Calculated properties

K2Ba2W3O12 (P1); HSE; calculated minimum direct band gap 6.08 eV
CaAl2F8 (C222); HSE; calculated band gap 9.0 eV
delafossite AgTaN2 (R-3m); HSE; calculated minimum direct band gap 2.09 eV
Mn3ZnBi4 (P63/mmc); r2SCAN+rVV10; largest atomic magnetic moment 4.00 μB; saturation magnetization 0.69 T; modulus of the electron spin polarization P(EF) 51 %; ferromagnetic stabilization energy relative to the lowest competing magnetic order 53.6 meV per magnetic atom
CeCo2Si2 (I4/mmm); r²SCAN; B0 129 GPa
Li3V2O5 (P-1); r²SCAN; formation energy per atom -2.5 eV per atom
beta-cristobalite aluminium orthophosphate; GGA-PBE; cell volume per atom 18 A^3/atom; vs experiment: AlPO4 (P3221): volume = 12.88 Å³/atom (298 K, diffraction)
MgSiO3 (magnesium metasilicate) (R-3c); GGA-PBE; net spin moment 0.0 Bohr magnetons per atom